Computed values

compound	space group	system	theory	remark	result	expt.
AgInO	C2/m, #12	-	DFT (LDA)	-	electronic density of states near the Fermi level (within about 0.4 eV) 0.116 states/eV per atom	-
W$_{2}$VN$_{3}$	R32, #155	+2.4% (0001) biaxial strain	DFT (LDA)	-	electronic density of states near the Fermi level (within about 0.4 eV) 0.514 states/eV per atom; E$_{strain}$ 25.28 meV/atom; average in-plane stress (σ$_{xx}$ + σ$_{yy}$)/2 (tensile > 0) 17.28 GPa	-
AgCu2Al	P3m1	-	DFT-r2SCAN	doubtful	electronic density of states near the Fermi level (within about 0.4 eV) 0.243 states/eV per atom	-
Hf2Ti3VN6	Cm	+1% uniaxial strain along [001]	DFT-r2SCAN	-	electronic density of states near the Fermi level (within about 0.4 eV) 0.389 states/eV per atom; E$_{strain}$ 1.340 meV/atom; axial stress under uniaxial loading (tensile positive) 4.257 GPa	-
CGeSi$_{10}$	Cm, #8	-	DFT-r2SCAN	-	electronic density of states near the Fermi level (within about 0.4 eV) 0.056 states/eV per atom	-
Pt$_{7}$IrGe$_{2}$Si$_{6}$	Pm, #6	-	DFT-r2SCAN	-	electronic density of states near the Fermi level (within about 0.4 eV) 0.230 states/eV per atom	-
ordered ZrSe$_{0.5}$Te$_{1.5}$	P3m1, #156	-	DFT-r2SCAN	-	electronic density of states near the Fermi level (within about 0.4 eV) 0.248 states/eV per atom	-
B-phase vanadium dioxide	-	-	revPBE	-	electronic density of states near the Fermi level (within about 0.4 eV) 0.414 states/eV per atom; spin polarisation of the electronic states near the Fermi level 94.74 %; largest single-site spin moment (m$_{max}$) 0.839 μ_B	-
Pb3Ge13	P3m1	at 1 GPa	SCAN	-	electronic density of states near the Fermi level (within about 0.4 eV) 0.163 states/eV per atom	-
TaNb$_{2}$TiO$_{8}$	Pm, #6	+0.8% (010) biaxial strain	DFT-PBEsol	-	electronic density of states near the Fermi level (within about 0.4 eV) 0.485 states/eV per atom; E$_{strain}$ 1.473 meV/atom; average in-plane stress (σ$_{xx}$ + σ$_{yy}$)/2 (tensile > 0) 2.853 GPa	-
ordered Pd$_{2}$Ge$_{0.5}$Si$_{0.5}$	C2/m, #12	-	DFT-PBE	-	electronic density of states near the Fermi level (within about 0.4 eV) 0.417 states/eV per atom	-
TiTaNbCo9	P4mm	-	revPBE+SOC	-	electronic density of states near the Fermi level (within about 0.4 eV) 1.099 states/eV per atom	-
ordered NbS$_{1.5}$Te$_{0.5}$	Pmn2$_{1}$, #31	-	r2SCAN+D3(BJ)	-	electronic density of states near the Fermi level (within about 0.4 eV) 0.621 states/eV per atom	-
Pb$_{2}$Ag$_{5}$O$_{6}$	P$\bar{3}$1m, #162	-	DFT-PBE	-	electronic density of states near the Fermi level (within about 0.4 eV) 0.115 states/eV per atom	-
W$_{8}$SiCN$_{6}$	Fmm2, #42	-3% [100] uniaxial strain, lateral dimensions fixed	DFT-PBEsol	-	electronic density of states near the Fermi level (within about 0.4 eV) 0.410 states/eV per atom; E$_{strain}$ 23.36 meV/atom; axial stress under uniaxial loading (tensile positive) -23.46 GPa	-
manganic phosphate (MnPO$_{4}$)	Cmcm, #63	-1% (001) biaxial strain	DFT-PBEsol	-	electronic density of states near the Fermi level (within about 0.4 eV) 0.140 states/eV per atom; spin polarisation of the electronic states near the Fermi level 99.67 %; largest single-site spin moment (m$_{max}$) 3.616 μ_B	-
Ir11Ni	P-6m2	-	optB88-vdW	-	electronic density of states near the Fermi level (within about 0.4 eV) 1.336 states/eV per atom	-
Mo$_{2}$WNbS$_{8}$	P$\bar{6}$m2, #187	under 1.5 GPa pressure	GFN1-xTB (tight binding)	-	electronic density of states near the Fermi level (within about 0.4 eV) 0.251 states/eV per atom	-
Ni$_{9}$Fe$_{2}$Mn	P$\bar{3}$m1, #164	+3% (0001) biaxial strain	DFT-r2SCAN	-	electronic density of states near the Fermi level (within about 0.4 eV) 0.556 states/eV per atom; spin polarisation of the electronic states near the Fermi level -45.03 %; largest single-site spin moment (m$_{max}$) 3.664 μ_B	-
Ru$_{2}$NbZrSi$_{2}$	Pm, #6	under 4 GPa pressure	DFT-PBEsol	-	electronic density of states near the Fermi level (within about 0.4 eV) 0.615 states/eV per atom	-
Ti$_{2}$Pb$_{3}$S$_{7}$	I4/mmm, #139	in the unit cell of Pb$_{3}$Zr$_{2}$S$_{7}$	DFT-r2SCAN	-	electronic density of states near the Fermi level (within about 0.4 eV) 0.164 states/eV per atom	-
VWS2Se2	P-3m1	-	DFT (LDA)	-	electronic density of states near the Fermi level (within about 0.4 eV) 0.334 states/eV per atom; spin polarisation of the electronic states near the Fermi level -6.33 %; largest single-site spin moment (m$_{max}$) 0.644 μ_B	-
Al$_{2}$GaH$_{9}$	P$\bar{3}$m1, #164	-	revPBE+D3(BJ)	-	electronic density of states near the Fermi level (within about 0.4 eV) 0.038 states/eV per atom	-
NiRu$_{3}$Si$_{8}$	Cmmm, #65	-	DFT-PBE	-	electronic density of states near the Fermi level (within about 0.4 eV) 0.465 states/eV per atom	-
AlMg	R$\bar{3}$m, #166	-	DFT-PBE	-	electronic density of states near the Fermi level (within about 0.4 eV) 0.426 states/eV per atom	-
gold (Au)	I4/mmm, #139	-	DFT-r2SCAN	-	electronic density of states near the Fermi level (within about 0.4 eV) 0.285 states/eV per atom; isotropic shear modulus μ (Hill approximation) 20.22 GPa; E$_{Hill}$ 58.13 GPa; elastic stiffness c11 177.9 GPa; elastic stiffness c12 133.3 GPa; elastic stiffness c13 149.1 GPa	Au (Fm-3m): shear modulus 27.6 GPa; Au (fcc, Fm-3m): Young's modulus 81 GPa
CrMoN2	Cm	+2.4% biaxial strain in the (100) plane	SCAN	doubtful: the cells may differ in a second way, such as a distortion that only some of them made, so their differences needn't come from the stated change	electronic density of states near the Fermi level (within about 0.4 eV) 0.508 states/eV per atom	-
CuPtCo	P3m1, #156	in the unit cell of CoAgCu	DFT-PBEsol	-	electronic density of states near the Fermi level (within about 0.4 eV) 1.044 states/eV per atom; largest single-site spin moment (m$_{max}$) 1.788 μ_B	-
Ta$_{2}$NbTiSi$_{8}$	C222, #21	-3.6% (010) biaxial strain	DFT-r2SCAN	-	electronic density of states near the Fermi level (within about 0.4 eV) 0.268 states/eV per atom	-
VNbO4	Cm	-	DFT (LDA)	-	electronic density of states near the Fermi level (within about 0.4 eV) 0.343 states/eV per atom; spin polarisation of the electronic states near the Fermi level 48.30 %; largest single-site spin moment (m$_{max}$) 1.551 μ_B	-
SnHgAu$_{2}$	P$\bar{6}$m2, #187	under 2 GPa pressure	DFT-r2SCAN	-	electronic density of states near the Fermi level (within about 0.4 eV) 0.328 states/eV per atom	-
H$_{2}$MnFeO$_{4}$	Pmc2$_{1}$, #26	uniaxial [010] strain of -1%	DFT-r2SCAN	-	electronic density of states near the Fermi level (within about 0.4 eV) 0.227 states/eV per atom; spin polarisation of the electronic states near the Fermi level -100 %; largest single-site spin moment (m$_{max}$) 3.991 μ_B; E$_{strain}$ 0.480 meV/atom; axial stress under uniaxial loading (tensile positive) -1.433 GPa	-